Calculated properties

| formula | space group | system | method | calculated E_g [eV] | lab value |
|---|---|---|---|---|---|
| famatinite Cu3SbS4 | I-42m | +0.75% shear strain between [110] and [001] | PBEsol | 0.0 | unstrained Cu3SbS4 (famatinite, I-42m): band gap = 0.74 eV (298 K) |
| rocksalt barium oxide | Fm-3m, #225 | pressure: 3 GPa | PBEsol | 1.7 | BaO (NaCl structure, Fm-3m) at ambient pressure: band gap = 3.98 eV (2 K, direct, at X) |
| zinc-blende ZnSe | F-43m | +1% biaxial strain in the (110) plane | PBEsol | 1.1 | unstrained ZnSe (F-43m): band gap = 2.8 eV (bulk) |
| Li2O2Pd | Immm, #71 | uniaxial ε_[010] = -2.25%, ε_⊥ = 0 | PBEsol | 1.2 | - |
| delafossite ScCuO2 | R-3m | - | HSE03 | 3.4 | optical gap = 3.88 eV (3-layer polytype, powder, UV-vis absorption spectra) |
| rocksalt barium selenide | - | ε_biax = +2% in the (001) plane | WC | 1.8 | unstrained BaSe (NaCl type, Fm-3m): band gap = 3.42 eV (single crystal, 2 K, indirect, X conduction band to Gamma valence band) |
| WMoC | I-4m2 | - | LDA | 0.0 | - |
| CuAu-ordered Ga0.5Al0.5N | P-4m2, #115 | ε_biax = +2.4% in the (001) plane | HSE06 | 4.1 | - |
| In2Sn | Fm-3m, #225 | constrained to the AuIn2 lattice | r2SCAN | 0.0 | - |
| Mg3S2 | R32, #155 | - | PBEsol | 0.0 | - |
| fluorite calcium fluoride | - | ε_biax = -1% in the (001) plane | PBEsol | 7.2 | unstrained CaF2 (fluorite, Fm-3m): band gap = 12.0 eV |
| YSi2 | I4/mmm | - | PBE | 0.0 | YSi2 (phase not stated): band gap = 0 eV (metallic, no gap) |
| magnesium iron hydride | Fm-3m, #225 | - | HSE06 | 4.2 | - |
| diamond (carbon) | - | - | PBE | 4.2 | band gap = 5.33 eV (diamond) |
| zincblende aluminum phosphide | F-43m, #216 | ε_biax = -1.5% in the (001) plane | PBEsol | 1.3 | unstrained AlP (zincblende, F-43m): band gap = 2.42 eV (300 K, indirect) |
| Sc3InN | Pm-3m | on the lattice of La3InN | r2SCAN | 0.0 | - |
| Co2Si2Zr | I4/mmm, #139 | - | PBEsol | 0.0 | - |
| AlCTiW | P-6m2, #187 | - | LAK | 0.0 | - |
| BInN2 | I-42d, #122 | - | GW (G0W0@PBE) | 2.9 | - |
| rock-salt SrS | Fm-3m | - | r2SCAN | 2.9 | band gap = 4.1 eV (298 K) |
| ordered Sc0.5Al0.5N | P4/mmm, #123 | uniaxial ε_[110] = +3.6%, ε_⊥ = 0 | mBJ | 1.7 | - |
| antifluorite lithium telluride | - | pressure: 1.5 GPa | PBEsol | 2.3 | - |
| NaNO2 | Imm2 | -0.5% biaxial strain in the (010) plane | HSE06@PBE | 4.3 | unstrained NaNO2 (Imm2): optical gap = 3.14 eV (293.15 K, optical absorption edge) |
| L10 PtZn | P4/mmm, #123 | - | PBEsol | 0.0 | - |